First-principles data

Compound  Symmetry  System  Theory  Result  experimental value
Sc2Ge2O7  Fd-3m  -  PBEsol  lattice parameter a 9.621 Å; density ρ 5.178 g/cm3; average nearest-neighbor distance ⟨dNN⟩ 1.938 Å; shortest Ge–X distance (X in the first shell) 1.883 Å; maximum first-shell Ge–neighbour separation r_max 1.883 Å  -
SrCl2  I41/amd  -  PBE+D3(BJ)  atomic volume 37.0 Å3/atom  SrCl2 (Fm-3m): volume = 28.30 Å³/atom (diffraction)
Al2Ga3P2Sb3  Cm  -  PET-OMat-S (machine-learned potential)  θD from elastic constants 310.0 K  -
In5Sb4Bi  Imm2  +1.5% biaxial strain in the (001) plane, other dimensions held  PET-OMat-S (machine-learned potential)  E_strained − E_unstrained 3.655 meV/atom; average in-plane stress (σxx + σyy)/2 (tensile > 0) 1.042 GPa  -